First-principles data

MgAl2S4 (space group P-3m1) by r2SCAN+rVV10 -> cell volume per atom 20.5 Å³/atom [measured: MgAl2S4 (Pnma): volume = 19.10 Å³/atom (diffraction)]